Computed values

compound & space group & measured & theory & remark & result \\
\hline
Ag3Sc3TiS8 & R-3m & - & HSE06 hybrid DFT & - & calculated direct gap E$_{g}$^dir 1.67 eV; calculated band gap including spin-orbit coupling 1.62 eV \\
Ag2 Cu2 Np1 S4 & #12 & - & HSE06 hybrid DFT & - & calculated direct gap E$_{g}$^dir 1.49 eV \\
N4 Sr2 Th1 Zr1 & #10 & - & HSE06 hybrid DFT & - & calculated direct gap E$_{g}$^dir 1.02 eV; calculated band gap including spin-orbit coupling 0.81 eV; calculated min. direct gap (incl. SOC) 0.81 eV \\
IrP$_{2}$ (iridium diphosphide) & #14 & optical gap 1.1 eV (300 K, direct) & HSE06 hybrid DFT & - & calculated direct gap E$_{g}$^dir 2.12 eV; calculated band gap including spin-orbit coupling 1.17 eV; calculated min. direct gap (incl. SOC) 2.10 eV \\
Cu1 Ga1 O4 Pt1 & #74 & - & HSE06 hybrid DFT & - & calculated direct gap E$_{g}$^dir 1.63 eV; calculated band gap including spin-orbit coupling 1.43 eV; calculated min. direct gap (incl. SOC) 1.65 eV \\
Fr3 Pa1 Se4 & #65 & - & r²SCAN+rVV10 & - & calculated direct gap E$_{g}$^dir 1.33 eV; calculated band gap including spin-orbit coupling 1.05 eV; calculated min. direct gap (incl. SOC) 1.07 eV \\
Nd3 O7 Sb1 & #63 & - & HSE06 hybrid DFT & 4f levels left out & calculated direct gap E$_{g}$^dir 4.74 eV; calculated band gap including spin-orbit coupling 4.44 eV; calculated min. direct gap (incl. SOC) 4.73 eV \\
johannsenite (CaMnSi$_{2}$O$_{6}$) & - & - & HSE06 hybrid DFT & - & calculated direct gap E$_{g}$^dir 4.85 eV \\
C$_{5}$H$_{4}$O$_{2}$N$_{2}$ & #11 & - & HSE06 hybrid DFT & - & calculated direct gap E$_{g}$^dir 4.33 eV; calculated band gap including spin-orbit coupling 4.33 eV \\
MgMnSi2O6 & C2/c & - & HSE06 hybrid DFT & - & calculated direct gap E$_{g}$^dir 4.64 eV \\
K3 Pm2 Se6 Tb1 & #12 & - & HSE06 hybrid DFT & 4f levels left out & calculated direct gap E$_{g}$^dir 3.12 eV \\
Cs1 Gd1 Mn1 Te3 & #63 & - & HSE06 hybrid DFT & - & calculated direct gap E$_{g}$^dir 2.30 eV; calculated band gap including spin-orbit coupling 2.04 eV \\
Cs2 Ni1 Te2 & #71 & - & r²SCAN+rVV10 & - & calculated direct gap E$_{g}$^dir 1.10 eV; calculated band gap including spin-orbit coupling 0.74 eV \\
C1 Cl8 Si3 & #2 & - & r²SCAN+rVV10 & - & calculated direct gap E$_{g}$^dir 5.03 eV \\
As6 Ga2 Sr5 & #55 & - & HSE06 hybrid DFT & - & calculated direct gap E$_{g}$^dir 0.55 eV; calculated band gap including spin-orbit coupling 0.53 eV; calculated min. direct gap (incl. SOC) 0.53 eV \\
Cs3 Pu1 S6 Sc2 & #12 & - & r²SCAN+rVV10 & - & calculated direct gap E$_{g}$^dir 0.86 eV; calculated band gap including spin-orbit coupling 0.60 eV \\
TbInO$_{3}$ (terbium indate) & #185 & - & HSE06 hybrid DFT & 4f levels left out & calculated direct gap E$_{g}$^dir 3.77 eV \\
C8H6CaO5 & P21/c & - & HSE06 hybrid DFT & - & calculated direct gap E$_{g}$^dir 4.87 eV; calculated band gap including spin-orbit coupling 4.83 eV \\
demicheleite-(Br) (BiSBr) & Pnma & optical gap 1.96 eV (optical absorption); BiSBr (Pnma): smallest direct gap 1.97 eV (nanostructure, diffuse reflectance) & HSE06 hybrid DFT & - & calculated direct gap E$_{g}$^dir 2.82 eV; calculated band gap including spin-orbit coupling 2.05 eV; calculated min. direct gap (incl. SOC) 2.11 eV \\
Cu3 In2 O16 P4 & #14 & - & r2SCAN meta-GGA & - & calculated direct gap E$_{g}$^dir 1.31 eV \\
Br2 I4 Rb2 Tc1 & #139 & - & HSE06 hybrid DFT & - & calculated direct gap E$_{g}$^dir 1.86 eV \\
B2 Li3 O6 Y1 & #14 & - & r2SCAN meta-GGA & - & calculated direct gap E$_{g}$^dir 5.93 eV \\
Ce3 N1 O1 S2 & #12 & - & HSE06 hybrid DFT & - & calculated direct gap E$_{g}$^dir 1.68 eV \\
Ba1 La1 N1 O1 & #26 & - & HSE06 hybrid DFT & - & calculated direct gap E$_{g}$^dir 2.37 eV; calculated band gap including spin-orbit coupling 2.11 eV \\